Computed values

| crystal | space group | case | theory | volume per atom [Å³/atom] | lab value |
|---|---|---|---|---|---|
| K2Si4O9 | P-1 | -1.6% uniaxial strain along [100] | DFT (PBEsol) | 15.8 | unstrained K2Si4O9 (P63/m): volume 12.00 Å³/atom (diffraction) |